DFT results

Calculations on tetragonal cadmium yttrium silicide (Cd₂YSi₂) in I4/mmm, No. 139 with r2SCAN yield a volume of 20.6 Å³/atom. Calculations on hexagonal Mo₂CP in P6₃/mmc, No. 194 with HSE06 yield a density of states N(E) averaged over approximately E_F ± 0.2 eV of 0.570 states/eV per atom. With r2SCAN, we obtain for trigonal ordered Cd₀.₅Hg₀.₅Se₀.₅Te₀.₅ in P3m1, No. 156 a density of 6.681 g cm⁻³, an average nearest-neighbor distance ⟨d_NN⟩ of 2.734 Å, a unit cell dimension a of 4.500 Å, a c of 14.73 Å and a mean distance d_avg of the 4 nearest atoms from the Hg site of 2.743 Å. Calculations on YScInN3 in Imm2 with PET-OMat-S+D3(BJ) (machine-learned potential) yield an enthalpy of formation of -1.28 eV per atom. With HSE06, we obtain for tetragonal cadmium germanium nitride (CdGeN₂) in I4̄2d, No. 122 a theoretical direct gap E_g,dir of 2.042 eV. Calculations on tetragonal ZrHfN₂O in I4mm, No. 107 (+1.5% axial strain in the [110] direction) with MACE-MPA-0 (machine-learned potential) yield a volume of 18.0 Å³/atom. Calculations on cubic ordered Sn₀.₃₇₅Si₀.₁₂₅Ge₀.₅ in P4̄3m, No. 215 with PET-OMAD-S (machine-learned potential) yield a highest zone-center phonon frequency of the computed cell of 335.5 cm-1 and an excess enthalpy over a mechanical mixture of F4̄3m SiGe and F4̄3m SnGe of 24.33 meV per atom. With HISS+SOC, we obtain for Zr2Cu2Si2AsP in P4mm a density of states N(E) averaged over approximately E_F ± 0.2 eV of 0.098 states/eV per atom. With LDA, we obtain for cubic Ti-Rh compound TiRh₇ in Fm3̄m, No. 225 ((001) biaxial strain, ε = +1%) a density of states N(E) averaged over approximately E_F ± 0.2 eV of 0.844 states/eV per atom, a ΔE vs. the undeformed cell of 3.758 meV per atom and a ⟨σ_∥⟩ (tension positive) of 4.539 GPa. With HSE06, we obtain for hexagonal scandium silicide (Sc₂Si) in P6₃/mmc, No. 194 a lowest Γ-point phonon frequency excluding acoustic modes (imaginary reported as negative) of 151.9 cm-1. With Hartree-Fock, we obtain for rhombohedral Cd₂CsBO₃BrCl in R3, No. 146 a polycrystalline shear modulus in the Voigt-Reuss-Hill approximation of 9.72 GPa, an E_Hill of 25.93 GPa, an elastic constant C11 of 58.97 GPa, an elastic constant C12 of 21.05 GPa and an elastic constant C13 of 16.19 GPa. With r2SCAN, we obtain for tetragonal nickel aluminum silicide (Ni₅Al₄Si) in P4/mmm, No. 123 a K_0 of 183 GPa. When CdIn2S4 (Fd-3m) is measured, the volume is 22.48 Å³/atom (diffraction). Calculations on tetragonal cadmium indium sulfide (CdIn₂S₄) in I4/m, No. 87 with r2SCAN yield a volume of 26.1 Å³/atom. With r2SCAN+D3(BJ)-ATM, we obtain for triclinic potassium tin sulfide (KSnS₃) in P1̄, No. 2 ((001) biaxial strain, ε = -4.5%) a volume of 25.3 Å³/atom. Calculations on tetragonal CuNa₄KO₂Se in P4/mmm, No. 123 (+1.5% axial strain in the [001] direction) with r2SCAN yield a lowest Γ-point phonon frequency excluding acoustic modes (imaginary reported as negative) of 71.72 cm-1, a relative permittivity ε_r (electronic contribution, averaged over directions) of 3.333 and a long-wavelength index of refraction (isotropic average) of 1.826. Calculations on tetragonal Ca₄AsS₂Cl in I4/mmm, No. 139 with HSE06 yield a theoretical band-gap energy of 2.25 eV. With LDA, we obtain for tetragonal Hf-Pd-Al compound HfPd₂Al in P4/mmm, No. 123 a density of states N(E) averaged over approximately E_F ± 0.4 eV of 0.634 states/eV per atom. Experiment gives MgZn2O3 (alloy, P63mc) a band gap of 3.99 eV (film, optical transmission). With HSE06, we obtain for tetragonal magnesium zinc oxide (MgZn₂O₃) in I4̄m2, No. 119 (external pressure of 10 GPa) a theoretical band-gap energy of 3.36 eV. Experiment gives unstrained CaMoO4 (I41/a) a volume of 12.98 Å³/atom (diffraction). With LDA, we obtain for scheelite-type calcium molybdate in I4₁/a, No. 88 ((110) biaxial strain, ε = +3%) a volume of 12.8 Å³/atom. With r2SCAN, we obtain for AcInSe2 in P21/m (on the lattice of AcInTe2) (remark: without LO-TO splitting) a highest Γ-point phonon frequency of 158 cm-1. With PET-OMat-S (machine-learned potential), we obtain for Ru3Zn in P-6m2 (+2% biaxial strain in the (10-10) plane) (remark: without LO-TO splitting) a highest Γ-point phonon frequency of 266 cm-1. With PBEsol, we obtain for RbK2ReO4 in I-4 (-0.8% biaxial strain in the (001) plane) (remark: without LO-TO splitting) a highest Γ-point phonon frequency of 856 cm-1. With PBEsol, we obtain for CaMg2P2O8 in R-3 (remark: doubtful) a harmonic mean of the directional hole effective masses of 3.179 m_0. With PET-OMat-S (machine-learned potential), we obtain for cubic beryllium zinc sulfide (BeZn₃S₄) in P4̄3m, No. 215 a lowest Γ-point phonon frequency excluding acoustic modes (imaginary reported as negative) of 94.08 cm-1.